Computed values

Task: estimate the GW (G0W0 from HSE06) result for Ba2PtO4 [#65].
Answer: calculated band gap 2.57 eV

Task: estimate the r2SCAN+SOC result for BaAg2ZnSn [#44].
Answer: calculated band gap 0.00 eV

Task: estimate the TASK result for InGaY2N4 [R3m] (+1.2% uniaxial strain along [11-20]).
Answer: calculated band gap 1.63 eV

Task: estimate the DD-r2SCANH result for Pb3CdS2Se2 [#160] (strained +1.2% in shear between [11-20] and [1-100]).
Answer: calculated band gap 1.11 eV

Task: estimate the HSE06 result for Sr2ZrTiN4 [#99] (cell parameters taken from Ba2ZrTiN4).
Answer: calculated band gap 2.07 eV

Q: What does HSEsol give for LaY3Ag2 [#123]?
A: The calculated band gap is 0.00 eV.

Q: What does GW (G0W0 from PBEsol) give for Li2PbGeSe2S2 [#42]?
A: The calculated band gap is 2.45 eV.

Q: What does HISS+SOC give for BaAlAgGe2 [#119] (cell parameters taken from BaMgAgGe2)?
A: The calculated band gap is 0.00 eV.

As measured, MgGeN2 (Pna21) has a band gap of 4.28 eV (film, optical transmittance).
Task: estimate the LDA result for MgGeN2 [#8].
Answer: calculated band gap 1.47 eV

Q: What does vdW-DF-cx+U+SOC give for CaCe2ZrO6 [#148]?
A: The calculated band gap is 2.75 eV.

Task: estimate the r2SCAN+SOC result for Mg2YPt2 [#139].
Answer: calculated band gap 0.00 eV

Task: estimate the LDA result for CaAg2O4 [#88].
Answer: calculated band gap 1.05 eV

Q: What does HSE06+D3(BJ) give for Ga2SeS [R3m] (+1% uniaxial strain along [1-100], other dimensions held)?
A: The calculated band gap is 1.82 eV.

Measurements on unstrained TaNO (P21/c) find a band gap of 2.5 eV.
Q: What does WC give for beta-TaNO (-0.8% (010) biaxial strain)?
A: The calculated band gap is 1.80 eV.

Q: What does HSE06 give for Pt2CuIn [#65]?
A: The calculated band gap is 0.00 eV.

Q: What does HSE06 give for Li4Se3S [P3m1]?
A: The calculated band gap is 1.26 eV.

Q: What does r2SCAN give for Ba2TiOS3 [#71]?
A: The calculated band gap is 1.08 eV.

Q: What does WC give for BaSrCuAg [F-43m]?
A: The calculated band gap is 0.00 eV.

Q: What does HSE06 give for Ba3HfZr2O9 [#164]?
A: The calculated band gap is 4.83 eV.

Q: What does rSCAN give for ScAl2N3 [#187] (uniaxial strain ε = +1.5% along [1-100])?
A: The calculated band gap is 2.85 eV.

Q: What does HSE06 give for NbRuZn [#194]?
A: The calculated band gap is 0.00 eV.

Task: estimate the evGW0@r2SCAN result for AlB4N5 [#119] (uniaxial strain ε = -2% along [110]).
Answer: calculated band gap 4.42 eV

Task: estimate the vdW-DF-cx+U result for Sc2CdO4 [R3m] (on the lattice of Sc2ZnO4).
Answer: calculated band gap 2.46 eV

Q: What does PBEsol+DMFT give for ZnV2N4 [#227]?
A: The calculated band gap is 0.00 eV.